Calculated properties

Cr5CuSe8 (F-43m) by PBEsol+SOC → net moment 1.1 μB/atom
CdHgMgS3 (P3m1) by PET-OMAD-S+D3(BJ) (machine-learned potential) → lowest optical phonon at the zone centre (negative if imaginary) 25.03 cm⁻¹
B2 AlIr, +0.75% uniaxial strain along [001] by r2SCAN → volume 13 Å³/atom
AgCu2Ti3S8 (R-3m) by PBEsol → density of states within about 0.4 eV of the Fermi level 0.410 states/eV per atom
MoPt (Pmma), +1% uniaxial strain along [100] by LDA+SOC → calculated band gap 0.0 eV
ordered Mg0.25Hg0.5Zn0.25Te (Pmm2) by PBEsol → hole mass (harmonic mean over directions) 0.083 m_e, shear modulus (Hill average) 15.08 GPa, Young's modulus (Hill average) 40.41 GPa, Poisson's ratio (Hill average) 0.340, longitudinal speed of sound in a polycrystal 3.118 km/s
Cu2SrO2 (I41/amd), +2.25% uniaxial strain along [110], other dimensions held by r2SCAN → hole mass (harmonic mean over directions) 0.831 m_e, energy relative to the unstrained cell 1.793 meV/atom, uniaxial stress, positive in tension 2.049 GPa
Al4N2PSb (Cm) by rev-vdW-DF2 → density of states within about 0.2 eV of the Fermi level 0.219 states/eV per atom
Mg2AsBiO6 (R3) by MACE-MPA-0 (machine-learned potential) → elastic constant C44 57.69 GPa, Poisson's ratio (Hill average) 0.304, longitudinal speed of sound in a polycrystal 5.965 km/s, transverse speed of sound in a polycrystal 3.164 km/s, elastic Debye temperature 463.0 K
PdSrBr6 (R-3) by PBEsol → lowest optical phonon at the zone centre (negative if imaginary) 47.74 cm⁻¹
Ti2Ta5 (I4/mmm), -2.4% biaxial strain in the (100) plane by PET-OMAD-S (machine-learned potential) → energy relative to the unstrained cell 7.705 meV/atom, mean in-plane stress, positive in tension -3.322 GPa
Fe3Y (R-3m) by r2SCAN → density of states within about 0.4 eV of the Fermi level 0.868 states/eV per atom, spin polarisation near the Fermi level -64.88 %, largest spin moment on one atom 2.635 μB; vs measured: ordered moment = 1.77 μB (polycrystal, for Fe, 2 K, mean over Fe sites)
NbMo3S2Se6 (P3m1) by rev-vdW-DF2 → energy of formation -0.8 eV/atom
ordered Hg0.4Zn0.6S0.2Se0.8 (R3m), on the lattice of Cd2Zn3SSe4 by HSE06 → mean distance to the nearest neighbour 2.465 Å, mean distance from the Hg site to its 4 nearest neighbours 2.599 Å
Sn2Au3Ni3 (Pm), -0.8% biaxial strain in the (001) plane by PBEsol → density of states within about 0.2 eV of the Fermi level 0.512 states/eV per atom, energy relative to the unstrained cell 0.325 meV/atom, mean in-plane stress, positive in tension -0.532 GPa
zinc telluride (ZnTe) (P63/mmc), at 6 GPa by PET-OMAD-S (machine-learned potential) → volume 25 Å³/atom; vs measured: ZnTe (F-43m) at ambient pressure: volume = 28.22 Å³/atom (diffraction)
CdCePO (R-3m) by PBEsol → energy of formation -1.7 eV/atom
CdIr2Ga2 (P4/mbm) by PBEsol → density of states within about 0.2 eV of the Fermi level 0.261 states/eV per atom
InCuGeS3 (Ama2) by optB88-vdW → calculated smallest direct gap 0.733 eV
lithium orthovanadate (Li3VO4) (P2/c), -3% uniaxial strain along [010], other dimensions held by HSE06 → mean distance to the nearest neighbour 1.851 Å, shortest distance from V to its first shell of neighbours 1.715 Å, longest distance from V to its first shell of neighbours 1.849 Å
In3Co4Mn (R-3m), +1% biaxial strain in the (0001) plane by r2SCAN (remark: doubtful) → volume 15 Å³/atom
NpCu4Al8 (I4/mmm) by PBEsol+SOC (remark: doubtful) → net moment 0.0 μB/atom
Al4Ir2Fe (P42/mmc) by MACE-MPA-0 (machine-learned potential) → volume 14 Å³/atom
Be3Hg2Se3Te2 (Cm) by HSE06 → lattice constant a 13.39 Å, lattice constant b 3.996 Å, lattice constant c 9.976 Å, density 6.507 g/cm³, mean distance to the nearest neighbour 2.369 Å, β of the conventional cell 118.4 °
U2Ir2Sn (P4/mbm) by PBEsol → density of states within about 0.2 eV of the Fermi level 2.063 states/eV per atom, spin polarisation near the Fermi level 63.53 %, largest spin moment on one atom 0.858 μB
Sn2MgO3 (Pmn21), +1% biaxial strain in the (001) plane by r2SCAN → mean electron mass 0.47 m_e
GaNiTi4N2 (P-6m2) by PBEsol+DMFT → largest lasting moment of a d shell in the paramagnet 0.119 μB, largest instantaneous moment of a d shell 1.549 μB, mass enhancement of the quasiparticles 1.221
ordered Hf0.75Zr0.25S1.25Se0.75 (P3m1) by r2SCAN (remark: doubtful: it includes the strain energy of another functional's geometry) → energy of formation -1.7 eV/atom
RuFeK2O6 (R3m), -1% uniaxial strain along [0001] by r2SCAN → mean transverse strain 0.089 %
CuCr2Te4 (Fd-3m), spins parallel by HSE06 → net moment 0.8 μB/atom; vs measured: CuCr2Te4 (normal spinel, Fd-3m): saturation moment per atom = 0.704 μB
Au3PSe4 (I-42m) by vdW-DF → lowest optical phonon at the zone centre (negative if imaginary) -28.72 cm⁻¹
bismuth monotelluride (BiTe) (P63/mmc) by GFN1-xTB (tight binding) → volume 39 Å³/atom; vs measured: BiTe (P-3m1): volume = 33.94 Å³/atom (diffraction)